Calculated properties

Formula  Symmetry  System  Theory  Remark  Conduction-band effective mass [m₀]  lab value
delafossite CuRhO2  -  [1-100] axis strained uniaxially by +1.6%  r2SCAN  doubtful  0.57  -
anatase titanium dioxide  -  biaxially strained by -3% in the (100) plane  optB86b-vdW  -  0.55  unstrained TiO2 (anatase, I41/amd): electron mass = 1 m_e (smallest effective mass, slightly oxygen-deficient)
Sn3SiGe5C9  P31m  -  GLLB-SC  -  0.34  -
AlB3N4  Imm2  at 0.5 GPa  GFN1-xTB (tight binding)  doubtful: it relaxed to a cell whose proportions differ from the given one's by over 8%  1.37  -
CdHgZn3Te5  Cm, monoclinic  [001] axis strained uniaxially by +3%  PBE+D4  -  0.04  -
Mg2SnSiO6  R3  -  mBJ  -  0.49  -
HFeO2  P-1, triclinic  P = 4 GPa  revTPSS  doubtful  6.10  -
Sn2GeSi3N8  Pm, monoclinic  biaxially strained by -1% in the (001) plane  PBEsol  -  0.34  -
SnC3O8  C2  -  PBEsol  -  0.69  -
ScIn2GaN4  Cm  -0.5% biaxial strain in the (001) plane  PBEsol  -  0.14  -
ScGa2In3N6  C2/m, monoclinic  [001] axis strained uniaxially by +3%  r2SCAN  -  0.15  -
Mg3SeTe2  C2/m, monoclinic  -  LDA  doubtful: the gap is so narrow that the bands may be inverted  0.22  -
BiSbTe3  C2, monoclinic  -  r2SCAN  -  0.33  -
GeSi4  R3m, rhombohedral  -  PBEsol  -  0.26  -
In2GaAlAs4  Pmm2, orthorhombic  biaxially strained by -1.6% in the (100) plane  PBE  -  0.04  -
YSi2TaO8  I-4m2  -  LAK  -  2.07  -
AlInGa4P4As2  Cm, monoclinic  biaxially strained by -1% in the (100) plane  r2SCAN  doubtful  0.31  -
Zn2GaAl3O8  Cm  -  LDA  -  0.31  -
Ge4SSe2Te  Pm, monoclinic  uniaxial [001] strain of +4.5%, laterally clamped  PBEsol  -  0.29  -
Cu2InScO4  P-3m1, trigonal  -  PBEsol  -  0.49  -
sphalerite (zinc sulfide)  -  [001] axis strained uniaxially by -1.6%  SCAN  -  0.19  unstrained ZnS (F-43m): electron mass = 0.2 m_e (infrared cyclotron resonance in pulsed fields)
KScHf2O6  Pmm2, orthorhombic  -  PBE+U  -  0.97  -
ScInO3  R3c, rhombohedral  -  PBE  -  0.40  -
germanium monosulfide  -  freestanding sheet  WC  -  0.17  -